First-principles data

Formula, Symmetry, Case, Functional, Cell volume per atom [Å3/atom], experiment
MgSbS, Pmn21, -, GAM, 24.2, -
InIrZrMg, F-43m, -3% uniaxial strain along [110], MS2, 17.6, -
monoclinic Y2O3, C2/m, +0.75% uniaxial strain along [100], DFT-HSE06, 13.7, unstrained Y2O3 (Ia-3): volume 14.87 Å³/atom (diffraction)
AlGaIn2P4, P3m1, at 2 GPa, optB88-vdW, 23.1, -
Pb7S5Se2, R-3m, -, DFT-r2SCAN, 27.4, -
InCuSiO4, Imma, -, DFT-r2SCAN, 11.0, -
P2S3, Pnma, -, PET-OMat-S+D3(BJ) (machine-learned potential), 19.6, -
AlInLi2Se4, I-4, -, PET-OMat-S (machine-learned potential), 25.3, -